DFT results

| Formula | Space group | Case | Theory | Remark | Result | measured |
|---|---|---|---|---|---|---|
| PtNiCoTa | F-43m, No. 216 | - | r2SCAN | doubtful: the cell is unstable against strain in DFT | elastic constant C11 194.3 GPa; elastic constant C12 296.9 GPa; elastic constant C44 128.2 GPa | - |
| Ti3HfSe8 | C2/m, No. 12 | - | r2SCAN | - | theoretical density 5.805 g/cm^3; average distance from each atom to its closest neighbor 2.523 Å; unit-cell parameter a 11.59 Å; unit cell dimension b 7.272 Å; c lattice constant 6.475 Å; conventional unit-cell parameter β 90.10 ° | - |
| ZrTi3O8 | Pm | +2.4% uniaxial strain along [010], other dimensions held | WC | - | calculated Eg 2.50 eV | - |
| β-molybdenum disilicide | P6222, No. 180 | (10-10)-plane biaxial strain: +1.6% | PBEsol | - | cell volume per atom 13.6 Å3/atom | unstrained MoSi2 (I4/mmm): volume 13.42 Å³/atom (diffraction) |
| Ta2HgO6 | P42/mnm, No. 136 | (001)-plane biaxial strain: +3% | HSE06 | - | cell volume per atom 13.2 Å3/atom | - |
| WIn6O12 | R-3, No. 148 | (11-20)-plane biaxial strain: -1.5% | PBEsol | - | strain energy 4.675 meV per atom; average in-plane stress (tensile positive) -3.818 GPa | - |
| GaIn4As3Sb2 | Imm2, No. 44 | (010)-plane biaxial strain: +0.75% | r2SCAN | - | mean density of states in a window of roughly ±0.2 eV centred on EF 0.523 states/eV per atom; strain energy 1.196 meV per atom; average in-plane stress (tensile positive) 1.052 GPa | - |
| Co8MoWNb2 | P3m1, No. 156 | - | HSE12 | doubtful: a missing or small moment may come from starting with too little spin, or none | cell volume per atom 12.0 Å3/atom | - |
| Cu4Ti3 | I4/mmm, No. 139 | uniaxial [001] strain of -2.4% | SOGGA | - | total magnetic moment per atom 0.04 μB per atom | - |
| MnNaCsH6 | F-43m, No. 216 | - | rSCAN | doubtful | directional harmonic mean hole mass ⟨1/mh*⟩⁻¹ 1.929 m_0 | - |
| K2ZrF6 | P-62m | - | PET-OMat-S (machine-learned potential) | - | elastic constant C44 17.04 GPa; Voigt-Reuss-Hill Poisson ratio ν_VRH 0.292; aggregate compressional wave velocity VP 4.731 km/s; transverse acoustic velocity vT in polycrystalline form 2.562 km/s; ΘD (elastic) 349.0 K | - |
| K2SeF2Cl4 | I4/mmm, No. 139 | - | SevenNet-l3i5 (machine-learned potential) | without LO-TO splitting | ω_max(Γ) 377 1/cm | - |
| C30H20 | P-1, No. 2 | under 2 GPa | HSE06+D3 | doubtful: two programs disagree under rVV10 | unit cell dimension b 10.29 Å | - |
| Ni3Ba2P3 | Immm, No. 71 | - | PBEsol+DMFT | - | calculated Eg 0.00 eV | - |
| TiHfN | P4/nmm, No. 129 | at the lattice parameters of HfCrN | r2SCAN+rVV10 | - | calculated Eg 0.00 eV | - |
| C6N6Se3 | P21, No. 4 | under 2 GPa | rVV10 | - | directional harmonic mean hole mass ⟨1/mh*⟩⁻¹ 1.393 m_0 | - |
| IrCaSr2Se6 | P21/c, No. 14 | - | PBEsol | - | E_f -1.05 eV/atom | - |
| La4AsP2Se | P2/m, No. 10 | - | MACE-MPA-0 (machine-learned potential) | - | bulk modulus K 70 GPa | - |
| C20H28Cl2O4 | P21/c, No. 14 | - | HSE06+D3(BJ) | - | calculated Eg (direct) 5.157 eV; Voigt–Reuss–Hill shear modulus 3.69 GPa; Young's modulus (Voigt–Reuss–Hill average) 9.78 GPa; Voigt-Reuss-Hill Poisson ratio ν_VRH 0.323 | - |
| FeCdRbCsH6 | P3m1, No. 156 | - | r2SCAN | - | Voigt–Reuss–Hill shear modulus 13.62 GPa; Young's modulus (Voigt–Reuss–Hill average) 34.41 GPa; elastic constant C11 35.31 GPa; elastic constant C12 15.01 GPa; elastic constant C13 1.03 GPa | - |
| AuPd6Pt | P4/mmm, No. 123 | - | PET-OMat-S (machine-learned potential) | - | cell volume per atom 15.6 Å3/atom | - |
| RbMoO3Cl | P21/m | on the lattice of RbUO3Cl | LDA | - | calculated Eg (direct) 1.380 eV | - |
| Zn4Cd3SSe6 | Cm, No. 8 | - | r2SCAN | - | E_f -0.80 eV/atom | - |
| NiCs3O2 | P42/mnm, No. 136 | - | WC | - | mean density of states in a window of roughly ±0.4 eV centred on EF 0.467 states/eV per atom; degree of spin polarisation around EF -98.25 %; largest local spin magnetic moment μ_spin 0.777 μB | - |
| stannite-type ZnCu2SiTe4 | - | (110)-plane biaxial strain: -1.5% | PBEsol | - | strain energy 4.103 meV per atom; average in-plane stress (tensile positive) -1.644 GPa | - |
| beta-trilithium phosphate | Pmn21, No. 31 | uniaxial [100] strain of -3% | LDA | - | strain energy 2.864 meV per atom; uniaxial stress (tension positive) -3.415 GPa | - |
| Zn4Hg3CdS8 | P3m1, No. 156 | - | SevenNet-0 (machine-learned potential) | - | min. optical phonon freq. at Γ (imag. as negative) 17.63 1/cm | - |
| CoPtFeMn | Imm2, No. 44 | uniaxial [100] strain of -1.2% | PBEsol | - | longest center-to-vertex distance in the Co coordination polyhedron 2.621 Å; mean transverse normal strain 0.416 % | - |
| Ti2SiGeO8 | Pmma, No. 51 | - | rigid-ion Morse (force field) | without LO-TO splitting | ω_max(Γ) 947 1/cm | - |
| USn3 | P4/mmm | - | LDA | - | mean density of states in a window of roughly ±0.4 eV centred on EF 1.687 states/eV per atom; largest local spin magnetic moment μ_spin 1.625 μB | - |
| Sb2InSn | P4/mmm | -1% biaxial strain in the (001) plane | HSE06 | - | average in-plane stress (tensile positive) -1.751 GPa | - |
| ilmenite-type calcium tin oxide | - | - | r2SCAN+rVV10 | - | optical absorption threshold at 10 per micron 4.745 eV; reflectance R at λ = 589 nm 9.979 %; real refractive index (589 nm) 1.923; k at 589 nm 0.000; real refractive index (193 nm) 2.090; k at 193 nm 0.460 | - |